First-principles data

When KHg4F5 (space group I4/mmm) is calculated with HSE06, the computed energy band gap is 1.14 eV.
When LaSeI (space group No. 166) is calculated with HSE06, the computed energy band gap is 3.29 eV.
We ran HSE06 on AgGaTe₂ (space group No. 33) and found that its computed energy band gap is 1.29 eV. Experimentally, AgGaTe2 (I-42d) has a band gap of 1.32 eV.
When Ba₇O₂(O₂)₅ (space group No. 107) is calculated with r²SCAN, the computed energy band gap is 1.23 eV.
We ran HSE06 on ZnIn₂SnN₄ (space group No. 111) and found that its computed energy band gap is 0.78 eV.
When TiNiAs (space group No. 62) is calculated with PBE, the computed energy band gap is 0.00 eV.
When KB2H7 (space group Iba2) is calculated with r²SCAN, the computed energy band gap is 6.87 eV.
We ran r2SCAN+rVV10 on TeS2 (space group C2) and found that its computed energy band gap is 1.38 eV.